AlGaPAs (space group Pmc21) (+1.2% shear strain between [001] and [010]) was studied in HSE06@PBE, where its computed smallest direct gap equals 2.013 eV.
Within PW91, ScGa3O6 (space group R3) (keeping the Ga3AlO6 lattice) is found to have a computed smallest direct gap of 4.014 eV.
A two-dimensional (2D) nanosheet of SnSe was studied in GGA-PBEsol (remark: doubtful: the k-points may have missed a band edge, or a crossing of bands), where its computed smallest direct gap equals 0.687 eV.
Within PW91, TiGeO4 (space group Cmmm) (on the lattice of SiGeO4) is found to have a computed smallest direct gap of 1.564 eV.
Within r²SCANh, GaScLa2O6 (space group P21/c) (keeping the La2ScInO6 lattice) is found to have a computed smallest direct gap of 5.708 eV.
Within HSE06@PBE, GaN (space group P63/mmc) (starting from the NiAs-type structure) is found to have a computed smallest direct gap of 2.400 eV. Experimentally, GaN (wurtzite, P63mc) has a band gap of 3.4 eV (optical).
A sheet of WMoSe4 was studied in HSE03, where its computed smallest direct gap equals 1.796 eV.
SnOS (space group P213) was studied in r2SCAN meta-GGA, where its computed smallest direct gap equals 0.714 eV.
orthorhombic perovskite ZrBaS3 ((010) in-plane biaxial strain of -4.5%, no out-of-plane cell relaxation) was studied in HSE06@PBE, where its computed smallest direct gap equals 1.800 eV. Measurements on unstrained ZrBaS3 (distorted perovskite, Pnma) find a band gap of 1.7 eV (powder, photoluminescence and diffuse reflectance).
Within HSE06@PBE, ordered Zr0.75Hf0.25O2 (space group P-4m2) (under biaxial strain of +3% in the (110) plane) is found to have a computed smallest direct gap of 6.065 eV.
ε-FeSi (-1.6% strain applied along the [111] axis) was studied in HSE03 (remark: doubtful: the step to a band edge, which was taken from another method's bands, may not hold here), where its computed smallest direct gap equals 1.285 eV. In the lab, unstrained FeSi (cubic FeSi (B20), P213) shows a smallest direct gap of 0.07 eV (single crystal, 7 K, spectroscopic ellipsometry).
Within DFT-LDA, ZrMg2SiO6 (space group R3) is found to have a computed smallest direct gap of 4.606 eV.